With r2SCAN+D3(BJ), we obtain for C10H8Cl2F2N2Pt in P-1, triclinic a lattice constant a of 6.808 Å, a lattice constant b of 7.004 Å, a lattice constant c of 7.534 Å, a density of 2.644 g/cm³, a mean distance to the nearest neighbour of 1.278 Å and a shortest distance from Pt to its first shell of neighbours of 2.011 Å. Experimentally, C10H8Cl2F2N2Pt (P-1) has a = 6.956, b = 7.019, c = 7.63 Å (150 K, diffraction structure determination, on the paper's own axes).